How well do first-principles methods describe calcite CaCO3?

Static dielectric constant: calculated: r2SCAN+rVV10 8.86; DFT (LDA) 8.99; r2SCAN0 7.83; DFT-PBEsol 8.717; DFT-PBE 8.464; DFT-HSE06 7.8; BLYP 8.14; PBE+U 8.544; DFT-r2SCAN 8.45; r2SCAN+D3 8.66; PBE0 7.79; RPBE 8.88; HSE06+D3 7.98; r2SCAN+D3(BJ)-ATM 8.599 | expt.: 8 (calcite); 8.67 (calcite); 8.2 (293 K, average value)
Volume: calculated: DFT-PBEsol 12.2 Å³/atom; BLYP 12.96 Å³/atom; r2SCAN+D3 12.13 Å³/atom; revPBE+D3 12.47 Å³/atom; PBE+D3 12.46 Å³/atom; HSEsol 12.02 Å³/atom; r2SCAN0 12.14 Å³/atom; DFT (LDA) 11.62 Å³/atom; optB88-vdW 12.36 Å³/atom; SevenNet-l3i5 (machine-learned potential) 12.71 Å³/atom; SevenNet-0+D3(BJ) (machine-learned potential) 12.37 Å³/atom; DFT-HSE06 12.4 Å³/atom; DFT-PBE 12.67 Å³/atom; vdW-DF-C09 12.1 Å³/atom | expt.: 12.20 Å³/atom (diffraction); 12.25 Å³/atom (297 K, diffraction); 12.25 Å³/atom (295 K, diffraction)
C11: calculated: revPBE+D3 149 GPa; revTPSS 148 GPa; r2SCANh 162 GPa; DFT (LDA) 175 GPa; DFT-PBEsol 156.8 GPa; PBE0 155 GPa; DFT-r2SCAN 160 GPa; r2SCAN+D4 162 GPa; DFT-PBE 144 GPa; RPBE 129 GPa; AM05 149 GPa; r2SCAN0 166 GPa; DFT-HSE06 155 GPa; rVV10 160 GPa | expt.: 148.06 GPa (calcite, single crystal, 300 K); 149.4 GPa (calcite)
Cohesive energy: calculated: DFT-r2SCAN 6.08 eV/atom; diffusion Monte Carlo on cohesion (with LDA's fixed nodes) 5.98 eV/atom; r2SCAN+rVV10 6.17 eV/atom; DFT-PBE 6.1 eV/atom | expt.: 2849.3 kJ/mol, or 5.9062 eV per atom (298 K, standard enthalpy of atomisation)
Density: calculated: r2SCAN+rVV10 2.75 g/cm³; DFT-HSE06 2.68 g/cm³; DFT-PBE 2.615 g/cm³; DFT-PBEsol 2.725 g/cm³; optB86b-vdW 2.72 g/cm³; DFT-r2SCAN 2.71 g/cm³ | expt.: 2.71 g/cm³ (calcite, 298 K); 2.7 g/cm³ (calcite); 2.72 g/cm³ (calcite, specific gravity); 2.7102 g/cm³ (293 K)
Transverse speed of sound: calculated: DFT-r2SCAN 3.51 km/s; DFT-PBEsol 3.458 km/s | expt.: 3.36 km/s (calcite, isotropic polycrystal average); 3.42 km/s (298 K); 3.44 km/s (from the bulk and shear moduli)
C13: calculated: DFT-r2SCAN 60.7 GPa; B3LYP 53.2 GPa; DFT-PBEsol 59.79 GPa; DFT (LDA) 70.5 GPa; BLYP 48.6 GPa; vdW-DF3-opt2 60.5 GPa; vdW-DF-cx 57.2 GPa; SCAN 62.2 GPa; r2SCAN+rVV10 64.6 GPa; r2SCAN+D3 63.2 GPa; DFT-HSE06 55.4 GPa; LAK 65.3 GPa; PBE0 55.7 GPa; vdW-DF2 54.8 GPa | expt.: 51.1 GPa (calcite); 54.64 GPa (calcite, single crystal, 300 K); 53.5 GPa (calcite)
C33: calculated: HSEsol 90.7 GPa; DFT-PBE 82.5 GPa; DFT (LDA) 94.1 GPa; BEEF-vdW 82.1 GPa; RPBE 76.7 GPa; optB86b-vdW 86.8 GPa; MS2 86.3 GPa; HSE06+D3 91.1 GPa; r2SCAN+D3 90.9 GPa; DFT-PBEsol 85.89 GPa; BLYP 81.6 GPa; DFT-HSE06 87.9 GPa; r2SCANh 90.7 GPa; vdW-DF2 85.4 GPa | expt.: 84.3 GPa (calcite, single crystal); 83.1 GPa (calcite, single crystal, 298 K); 80.1 GPa (calcite, single crystal, 298 K)
C44: calculated: HSE06+D3 37.4 GPa; DFT-r2SCAN 35.9 GPa; r2SCAN+rVV10 37.3 GPa; revTPSS 33.4 GPa; DFT-PBE 31.5 GPa; PBE0 34.9 GPa; rev-vdW-DF2 35 GPa; LAK 37.5 GPa; DFT (LDA) 38.4 GPa; DFT-PBEsol 34.42 GPa; HSEsol 37.1 GPa; AM05 32.4 GPa; DFT-HSE06 34.7 GPa; rVV10 35.6 GPa | expt.: 34.1 GPa (calcite, single crystal); 34.2 GPa (calcite, single crystal, 298 K); 33.5 GPa (calcite); 32.69 GPa (calcite, single crystal, 300 K)
Shear modulus: calculated: PBE0 34.1 GPa; revPBE+D3 32.2 GPa; DFT-r2SCAN 33.7 GPa; r2SCAN+D3 33.7 GPa; DFT-HSE06 34.1 GPa; revTPSS 31.9 GPa; DFT-PBEsol 32.59 GPa; DFT (LDA) 34.2 GPa; rVV10 32.9 GPa; r2SCAN+rVV10 34 GPa; HSEsol 34.8 GPa; RPBE 30 GPa; PBE+D3 32.6 GPa; DFT-PBE 31.7 GPa | expt.: 32.8 GPa (Brillouin spectroscopy); 32 GPa (295 K, Voigt-Reuss-Hill average of measured elastic constants); 31.81 GPa (calcite, 298 K, Hill average of single-crystal stiffnesses, ultrasonic pulse)